Simulation summary

GeW2O7 (C2, monoclinic) was studied in r2SCAN+U+rVV10, where its calculated band gap equals 1.15 eV. Within r2SCAN, LaMnN2 (Pmmn, orthorhombic) is found to have a shear modulus of 93 GPa and a Young's modulus of 235 GPa. Within r2SCAN+U, BiW2O7 (P-1) is found to have a density of 8.60 g/cm³ and an energy above competing phases of 32 meV/atom. W3Si4 (I4/mmm, tetragonal) was studied in r2SCAN, where its volume equals 13.7 Å³/atom. Within HSE06, Cu3B7O13Br (F-43c) is found to have a calculated band gap of 3.14 eV. Within r2SCAN, YCu3Ge2 (Pmmn, orthorhombic) is found to have a density of 7.40 g/cm³, an energy above competing phases of 46 meV/atom, a cohesive energy of 4.34 eV/atom and a states at Fermi level of 0.33 per eV per atom. Within HSE06, with r2SCAN's spin-orbit correction, MgZn3Te4 (I-42m) (light: 520, lifetime: 1, gap: HSE06, bands: semilocal) is found to have a calculated band gap in the cell of 2.08 eV. As measured, MgZn3Te4 (alloy, F-43m) has a band gap of 2.4 eV (UV-vis-NIR transmittance). Within r2SCAN+rVV10, LaCo2As3 (Pbcm) (remark: the magnetic order is undecided) is found to have a largest atomic moment of 1.05 μB, a magnetisation of 0.10 T, a size of the spin polarisation at Fermi level of 10 % and a lead of parallel spins over the best other order of -22 meV per magnetic atom. Within r2SCAN, ZrTiVMn3 (R3m, rhombohedral) is found to have a bulk modulus of 73 GPa. BaNiC (I4/mmm, tetragonal) was studied in r2SCAN, where its density equals 5.44 g/cm³, its energy above competing phases equals 127 meV/atom, its cohesive energy equals 4.76 eV/atom and its states at Fermi level equals 0.10 per eV per atom. Within r2SCAN, ordered Ba0.6Ca0.4O (R-3m, rhombohedral) is found to have a magnetic moment of 0.00 μB/atom. Within r2SCAN, AgSnF5·H2O (Pc, monoclinic) is found to have a bulk modulus of 20 GPa. Within r2SCAN+rVV10, Gd2PdAuSe5 (P-4m2, tetragonal) is found to have a volume of 24.2 Å³/atom. Within diffusion Monte Carlo on cohesion (with LDA's fixed nodes, against r2SCAN+rVV10), Se4Br2 (C2, monoclinic) is found to have a correction by diffusion Monte Carlo to the cohesive energy of -0.24 eV per atom. Within r2SCAN+U, Pt2CrTiO6 (P31m) is found to have a formation energy of -1.79 eV/atom. rhodium(III) oxide (R-3c, rhombohedral) (nonmagnetic calculation) was studied in r2SCAN+U, where its formation energy equals -0.98 eV/atom. Experiment gives Rh2O3 (phase not stated) a formation enthalpy of -91.5 kcal/mol, or -0.794 eV/atom (298 K). Within r2SCAN, the (211) surface of Ba4Mn2TaSbO11F (I4mm, tetragonal) is found to have a surface energy of 0.98 J/m2. Within r2SCAN, lithium iron nitride (Ia-3, cubic) is found to have a formation energy of -0.57 eV/atom. Within r2SCAN, Mo4Co4Si7 (I4/mmm, tetragonal) is found to have a largest atomic moment of 0.35 μB, a magnetisation of 0.00 T, a size of the spin polarisation at Fermi level of 0.00 % and a lead of parallel spins over the best other order of -4 meV per magnetic atom. Cr3ReO8 (P-3m1, trigonal) was studied in r2SCAN, where its formation energy equals -2.07 eV/atom. Within r2SCAN, Ti5Cr2C7 (P-1, triclinic) is found to have a formation energy of -0.65 eV/atom. Within r2SCAN, Ge (I-42d) is found to have a shear modulus of 62 GPa and a Young's modulus of 145 GPa. When Ge (Fd-3m) is measured, the shear modulus is 55.3 GPa and the Young's modulus is 133 GPa (polycrystal, 298 K). Within r2SCAN+rVV10, 1T-tantalum disulfide (nonmagnetic calculation) is found to have a volume of 19.5 Å³/atom. Experimentally, TaS2 (Fmm2) has a volume of 35.06 Å³/atom (diffraction). AmCo2 (I41/amd, tetragonal) was studied in r2SCAN, where its volume equals 15.8 Å³/atom.